Simulation summary

According to DFT-PBE, a (100)-oriented surface of alpha-cristobalite SiO2 (No. 92) (5.1 Å thick film) has a CBM depth below vacuum of 2.9 eV. Experiment gives SiO2 (amorphous) an electron affinity of 0.9 eV (300 K, approximate). At the PBE+D3(BJ) level, a sheet of 3R-MoSe2 (R3m) (3 layers) (remark: doubtful) shows a CBM depth below vacuum of 3.9 eV. According to revTPSS, a (110)-oriented surface of zinc-blende Si0.5Ge0.5 (No. 216) (H-capped slab of thickness 7.9 Å) has a CBM depth below vacuum of 3.4 eV. According to DFT (LDA), a (10-10)-oriented surface of ordered Mg0.5Zn0.5O (No. 166) (5.2 Å thick film) has a CBM depth below vacuum of 3.7 eV. According to DFT-PBEsol, the (11-20) surface of GaAlAs2 (P3m1) (6.1 Å film) has a CBM depth below vacuum of 4.4 eV. At the DFT-HSE06 level, a (0001)-oriented surface of corundum-type In2O3 (9.7 Å thick film) shows a CBM depth below vacuum of 4.7 eV. Measurements on In2O3 (Ia-3) find an electron affinity of 4.5 eV. At the r²SCAN+D3(BJ) level, a sheet of BiSbSeTe2 (R3m) (3 layers) (remark: doubtful) shows a CBM depth below vacuum of 4.4 eV. According to DFT-PBE, a (100)-oriented surface of tantalum oxide Ta2O5 (No. 59) (9.7 Å thick film) has a CBM depth below vacuum of 3.8 eV. As measured, Ta2O5 (phase not stated) has an electron affinity of 3.3 eV. According to DFT-PBEsol, the (110) surface of AlN (F-43m) (6.2 Å film) has a CBM depth below vacuum of 3.3 eV. Measurements on AlN (phase not stated) find an electron affinity of 1.9 eV (clean surface, approximate). According to DFT (LDA), a (11-20)-oriented surface of yttrium silver fluoride YAgF4 (No. 166) (7.9 Å thick film) has a CBM depth below vacuum of 3.7 eV. According to DFT-HSE06, a (100)-oriented surface of strontium hafnium tin oxide Sr2HfSnO6 (No. 87) (8.7 Å thick film) has a CBM depth below vacuum of 3.0 eV. According to DFT-PBEsol, a (0001)-oriented surface of β-Si3N4 (7.3 Å thick film) has a CBM depth below vacuum of 3.9 eV. Experiment gives Si3N4 (amorphous) an electron affinity of 2 eV. According to r²SCAN+D3(BJ), an atomically thin sheet of aluminum selenide AlSe (No. 12) (1L nanosheet) has a CBM depth below vacuum of 3.4 eV. According to DFT (LDA), an atomically thin sheet of α-GeSe (No. 62) (4-layer) has a CBM depth below vacuum of 4.0 eV. In the lab, GeSe (Pnma) shows an electron affinity of 4.27 eV (ionisation energy less the band gap). According to DFT-HSE06, the (10-10) surface of wurtzite CdSe (P63mc) (11.4 Å film) has a CBM depth below vacuum of 4.2 eV. In experiments on CdSe (P63mc), the electron affinity is 4.95 eV (approximate value). According to DFT-r2SCAN, a (010)-oriented surface of lead zinc sulfide PbZnS2 (No. 8) (3.7 Å thick film) has a CBM depth below vacuum of 2.8 eV.